According to rev-vdW-DF2, rhombohedral Ge2AlTaO6 in R-3 (R-3 order with 0% unlike pairs) has a formation energy of -2.22 eV/atom.
According to EAM (force field), rhombohedral Cu2Co3 in R-3m has a lowest optical phonon at the zone centre (negative if imaginary) of 69.29 cm⁻¹.
At the PBEsol level, monoclinic WMg4Te3O16 in C2 (-3% biaxial strain in the (001) plane, other dimensions held) shows a mean in-plane stress, positive in tension of -11.03 GPa.
According to LDA, monoclinic Sn6Pb2Se7S in Cm (-2% biaxial strain in the (010) plane) has a calculated band gap of 0.41 eV.
At the r2SCAN level, triclinic SnTiMg4O8 in P-1 (-1% biaxial strain in the (001) plane) shows a calculated smallest direct gap of 3.172 eV.
At the PBEsol+DMFT level, rhombohedral NiB4 in R-3m (+1.6% biaxial strain in the (0001) plane) shows a largest lasting moment of a d shell in the paramagnet of 0.000 μB, a largest instantaneous moment of a d shell of 1.052 μB and a mass enhancement of the quasiparticles of 1.060.
At the r2SCAN level, orthorhombic PdAg2F3Br in Amm2 (remark: doubtful) shows a hole mass (harmonic mean over directions) of 1.640 m_e.
At the r2SCAN level, tetragonal ordered Sn0.125Si0.875 in P-4m2 (remark: without LO-TO splitting) shows a highest zone-center phonon of 494 cm-1.
According to PBEsol+SOC, V4Mo3Fe in P4/mmm has a magnetic moment of 0.07 μB/atom.
According to r2SCAN, tetragonal ordered Ta1.5Nb0.5Mo in I4/mmm has a lattice constant a of 4.588 Å, a lattice constant c of 19.51 Å, a density of 13.39 g/cm³, a mean distance to the nearest neighbour of 2.800 Å, a shortest distance from Nb to its first shell of neighbours of 2.819 Å and a longest distance from Nb to its first shell of neighbours of 2.826 Å.
At the r²SCAN+rVV10 level, monoclinic P4SO6 in P21/c (at 1 GPa) shows an electron effective mass of 1.28 m_e.
At the r2SCAN level, tetragonal Ni12MnFe3 in P4/mmm shows a density of states within about 0.4 eV of the Fermi level of 0.552 states/eV per atom, a spin polarisation near the Fermi level of -45.64 %, a shear modulus (Hill average) of 107.4 GPa, a Young's modulus (Hill average) of 274.3 GPa, an elastic constant C11 of 292.0 GPa and an elastic constant C12 of 160.3 GPa.
According to PBEsol, Sn4Pb in P-3m1 (on the lattice of In4Pb) has a bulk modulus of 58 GPa.
At the r2SCAN level, triclinic Co8P8Te5Se3 in P1 (-2% biaxial strain in the (001) plane) shows a volume of 15.6 Å³/atom.
According to PBEsol, orthorhombic Pd7Fe2 in Fmmm (no spin) has a lattice constant a of 3.737 Å, a lattice constant b of 11.42 Å, a lattice constant c of 11.49 Å, a density of 11.60 g/cm³ and a mean distance to the nearest neighbour of 2.534 Å.
At the r²SCANh level, hexagonal TlY2RbSe4 in P-6m2 (-1% biaxial strain in the (11-20) plane) shows a calculated smallest direct gap of 3.501 eV.
At the TPSS level, tetra-auricupride (CuAu) (+1.6% uniaxial strain along [110]) shows a volume of 14.5 Å³/atom. When unstrained CuAu (P4/mmm) is measured, the volume is 14.39 Å³/atom (diffraction).
According to SOGGA, tetragonal HgMgCa2As4 in I-4m2 (remark: doubtful: it includes the strain energy of another functional's geometry) has a formation energy of -0.62 eV/atom.
At the r2SCAN level, rhombohedral ScTlF6 in R-3 shows a formation energy of -3.11 eV/atom.
According to PET-MAD-S 1.6+D3(BJ) (machine-learned potential), monoclinic C16H6S6 in C2/c (at 1.5 GPa) has a volume of 11.6 Å³/atom. In the lab, C16H6S6 (C2/c) at ambient pressure shows a volume of 12.73 Å³/atom (160 K, diffraction).
According to evGW0@r²SCAN, trigonal GaBP2 in P3m1 (+1.6% biaxial strain in the (11-20) plane, other dimensions held) has a calculated band gap of 1.03 eV.
According to PBEsol, CsNa2Bi in Fm-3m (remark: doubtful: the gap is so narrow that the bands may be crossed or inverted) has a calculated band gap of 0.09 eV.
At the r2SCAN level, monoclinic Nb2La5O12 in C2/m shows a lattice constant a of 12.98 Å, a lattice constant b of 6.091 Å, a lattice constant c of 7.840 Å, a density of 6.022 g/cm³, a mean distance to the nearest neighbour of 2.203 Å and a β of the conventional cell of 107.4 °.
At the SevenNet-l3i5 (machine-learned potential) level, tetragonal Ga2CuPd in P4/mmm shows a formation energy of -0.32 eV/atom.
According to PET-OMAD-S (machine-learned potential), cubic Mo9Ta3W4 in Pm-3m (+2.4% biaxial strain in the (110) plane) has a volume of 16.1 Å³/atom.
According to r2SCAN, cubic MgMo3 in Pm-3n has a Poisson's ratio (Hill average) of 0.318, a longitudinal speed of sound in a polycrystal of 6.137 km/s, a transverse speed of sound in a polycrystal of 3.170 km/s and an elastic Debye temperature of 421.4 K.
At the MACE-MPA-0 (machine-learned potential) level, monoclinic Bi2Ag2Ba2Se3S3 in Pm shows a shear modulus (Hill average) of 14.20 GPa, a Young's modulus (Hill average) of 37.50 GPa, a Poisson's ratio (Hill average) of 0.321, a longitudinal speed of sound in a polycrystal of 2.998 km/s, a transverse speed of sound in a polycrystal of 1.540 km/s and an elastic Debye temperature of 167.7 K.
According to PBEsol, Pb2SnTi3O9 in Cmmm has a volume of 12.0 Å³/atom.
At the r2SCAN level, tetragonal Ni8Mg in I4/mmm (spins ferromagnetic) (remark: doubtful: it includes the strain energy of another functional's geometry) shows a formation energy of 0.00 eV/atom.
According to r2SCAN, monoclinic HfIn2SiO7 in Cm (-0.8% uniaxial strain along [001]) has a volume of 13.5 Å³/atom.
At the PBEsol level, TiNi3 in Pmmn shows a reflectance at 589 nm of 57.59 %, a refractive index at 589 nm of 4.053, an extinction coefficient at 589 nm of 3.563, a refractive index at 193 nm of 0.876 and an extinction coefficient at 193 nm of 1.804.
According to LDA, hexagonal NbCsS2 in P-6m2 (remark: doubtful: the gap is so narrow that the bands may be crossed or inverted) has a calculated band gap of 0.02 eV.